KInSe2 (space group I-42d), +1% biaxial strain in the (001) plane by HSE06@PBE → calculated band gap 2.04 eV; vs measured: KInSe2 (C2/c): optical gap 2.71 eV (at an unstated temperature, from a Tauc plot of absorption, on a film)
tetragonal TbNi9Si4 (space group I4/mcm, #140) by PBE → atomic volume 12.3 Å^3/atom
γ-nickel by PBE → average DOS within approximately ±0.2 eV of the Fermi level 1.626 states/eV per atom, Fermi-surface average of vF 2.919 10⁵ m/s, spin polarization P close to the Fermi level -78.95 %, isotropic shear modulus μ (Hill approximation) 95.84 GPa, E_Hill 247.5 GPa, elastic tensor component C11 277.9 GPa; vs measured: shear modulus 80 GPa, Young's modulus 210 GPa (fcc), C11 247 GPa (cubic, single crystal, 298 K)
Co3Si (space group P63/mmc), spins alternating (0001) planes by optB88-vdW → average DOS within approximately ±0.2 eV of the Fermi level 1.087 states/eV per atom, highest spin magnetic moment among all atomic sites 0.000 μB
LiF2, sheet by PBE+U → E_vac − EF 9.81 eV
monoclinic BaSeS (space group Cc, #9) by r2SCAN (remark: doubtful) → hole conductivity effective mass (directional harmonic mean) 1.479 m_e
CdMgSSe (space group P3m1) by PET-OMAD-S+D3(BJ) (machine-learned potential) → lowest optical-branch frequency at the BZ center (negative for an imaginary mode) 48.65 cm^-1
monoclinic In2Ga3AlN6 (space group Cm, #8), +1.2% biaxial strain in the (100) plane by MACE-MPA-0+D3(BJ) (machine-learned potential) → atomic volume 12.7 Å^3/atom
β-indium(II) selenide by HSE06 → calculated band gap 1.01 eV; vs measured: band gap 1.34 eV (as the energy of the lowest free exciton, at 17 K, by optical absorption, on a single crystal)
orthorhombic BaSrZr2O6 (space group Amm2, #38), +4.5% biaxial strain in the (001) plane, other dimensions held by HSE06@PBE → calculated Eg (direct) 5.139 eV
C (carbon), two-dimensional crystal, +4% uniaxial strain in its plane, at right angles to a shortest lattice vector, other dimensions held by AM05 (remark: doubtful; without LO-TO splitting) → highest Γ-point phonon frequency 1513 cm^-1
RbGaH4 (space group I-4m2), +4.5% shear strain between [001] and [110] by r2SCAN → calculated Eg (direct) 4.373 eV